| Compound | Space group | System | Functional | Average volume per atom [Å³/atom] | observed |
|---|---|---|---|---|---|
| orthorhombic GeSi<sub>5</sub> | Imm2 | under 4 GPa pressure | PET-OMat-S (machine-learned potential) | 20.0 | - |
| tetragonal NiFeMn<sub>2</sub> | P4/mmm | uniaxial strain ε = -0.75% along [110] | MEAM (force field) | 11.8 | - |
| AlB2-type HfB2 | P6/mmm | +1.6% uniaxial strain along [0001] | LDA | 9.6 | unstrained HfB2 (P6/mmm): volume 9.90 Å³/atom (diffraction) |
| GaSe | P-6m2 | - | CHGNet 0.3.0+D3(BJ) (machine-learned potential) | 23.8 | volume 24.14 Å³/atom (diffraction) |
| zircon-type ScPO<sub>4</sub> | I4<sub>1</sub>/amd | uniaxial strain ε = +1.5% along [110] | PET-OMat-S (machine-learned potential) | 10.9 | unstrained ScPO4 (I41/amd): volume 10.43 Å³/atom (diffraction) |
| monoclinic Fe<sub>2</sub>RbCs<sub>5</sub>O<sub>5</sub> | Cm | - | PBE+U | 27.1 | - |
| trigonal TlKI<sub>2</sub> | P-3m1 | - | PBE | 46.1 | - |
| orthorhombic Sn<sub>2</sub>ScKO<sub>6</sub> | Amm2 | under 10 GPa pressure | PBE | 12.8 | - |
| orthorhombic Zn<sub>2</sub>PdPt | Pmmm | (001) biaxial strain, ε = -1% | WC | 13.7 | - |
| tetragonal TaYO<sub>4</sub> | P-4m2 | under 4.5 GPa pressure | CHGNet 0.3.0 (machine-learned potential) | 11.4 | TaYO4 (P2/c) at ambient pressure: volume 12.22 Å³/atom (diffraction) |
| wurtzite MgO | P6<sub>3</sub>mc | (11-20) biaxial strain, ε = +2% | r²SCAN | 12.0 | unstrained MgO (Fm-3m): volume 9.35 Å³/atom (300 K, diffraction) |
| 14H-SiC | P3m1 | - | Vashishta (force field) | 10.3 | volume 10.35 Å³/atom (diffraction) |
| Pd | - | - | GFN1-xTB (tight binding) | 15.8 | volume 14.75 Å³/atom (diffraction) |
| orthorhombic GeSb<sub>2</sub>S<sub>2</sub>Te<sub>2</sub> | Imm2 | - | PBE | 29.0 | - |
| rhombohedral ordered In<sub>0.2</sub>Ga<sub>0.8</sub>As | R3m | - | PET-OMat-S (machine-learned potential) | 25.0 | - |
| rhombohedral Pt<sub>2</sub>LaSi | R-3m | - | PBEsol | 19.8 | - |